First-principles data

DFT-r2SCAN run on tetragonal Hf5Si4V in P4/m, No. 83 finished: normalized volume derivative of the magnetic moment, (V/M)(dM/dV) = 3.50, hydrostatic bulk modulus = 150 GPa
r2SCAN+rVV10 run on orthorhombic Br2C2N2O2 in P212121, No. 19 finished: cell volume per atom = 17.9 Å³ per atom [measured: volume 18.27 Å³/atom (90 K, diffraction)]